First-principles data

[vdW-DF3-opt1] tetragonal PdTa [P4/nmm], biaxially strained by +3% in the (001) plane: volume = 16.7 A^3/atom
[r2SCAN+D4] hexagonal CaO (burnt lime) [P6_3/mmc]: volume = 13.6 A^3/atom; vs experiment: CaO (Fm-3m): volume 13.91 Å³/atom (diffraction)
[r²SCAN] WNi4 [I4/m], +1% uniaxial strain along [100]: volume = 11.4 A^3/atom; vs experiment: unstrained WNi4 (I4/m): volume 11.67 Å³/atom (diffraction)
[r2SCAN+rVV10] hexagonal ordered Ge0.5Si0.5C [P-6m2], 3 GPa: volume = 13.8 A^3/atom
[r²SCAN] monoclinic In3Ga2P2Bi3 [C2]: volume = 30.3 A^3/atom
[PET-OMat-S (machine-learned potential)] tetragonal ZnCd2Mg3S6 [P-4m2]: volume = 23.6 A^3/atom
[r²SCAN] trigonal Al5InAs6 [P3m1]: volume = 23.8 A^3/atom
[r²SCAN] Ba3LaO4 [C2/m], -1.5% biaxial strain in the (001) plane: volume = 19.6 A^3/atom
[HSE06] Mg4VO5 [I4/m] (remark: not the ground state): volume = 9.5 A^3/atom
[r2SCAN+D3(BJ)-ATM+SOC] rhombohedral AcCsSeTe [R3m]: volume = 41.9 A^3/atom
[PET-OMAD-S (machine-learned potential)] ζ′-SnAu5, 20 GPa: volume = 16.0 A^3/atom; vs experiment: SnAu5 (R32) at ambient pressure: volume 17.88 Å³/atom (diffraction)
[SevenNet-l3i5 (machine-learned potential)] hexagonal BaZnOS (barium zinc oxysulfide) [P6_3mc]: volume = 22.2 A^3/atom; vs experiment: BaZnOS (Cmcm): volume 19.47 Å³/atom (240 K, diffraction)
[revTPSS] Co2NiAl [P4/mmm], at 6 GPa: volume = 10.7 A^3/atom
[vdW-DF2] CsCl-type lithium auride, SL with (m, n) = (1, 1): volume = 17.2 A^3/atom
[EAM (force field)] Cu2Co [P-3m1]: volume = 12.1 A^3/atom
[r²SCAN] Ba2Bi [I4/mmm]: volume = 45.5 A^3/atom
[PBEsol] rhombohedral ordered ZnSe0.5S0.5 [R3m]: volume = 17.4 A^3/atom
[PBEsol] orthorhombic SnGaLi [Fmmm]: volume = 21.1 A^3/atom
[r²SCAN] orthorhombic ordered In0.25Al0.75P0.75As0.25 [Pmm2], 3 GPa: volume = 21.6 A^3/atom
[HISS] orthorhombic ordered TlAuSe1.5S0.5 [Amm2], +2.4% [010] uniaxial strain: volume = 27.6 A^3/atom
[PBEsol] tetragonal W3B2 [P4/mbm]: volume = 11.4 A^3/atom
[HISS] trigonal Ga2AlLi3O6 [P-31m]: volume = 8.6 A^3/atom
[rev-vdW-DF2] tetragonal Au4Pd4Ge [I4/mmm]: volume = 16.3 A^3/atom
[r²SCAN] CsCl-type cobalt monoaluminide, biaxially strained by +3% in the (111) plane: volume = 11.8 A^3/atom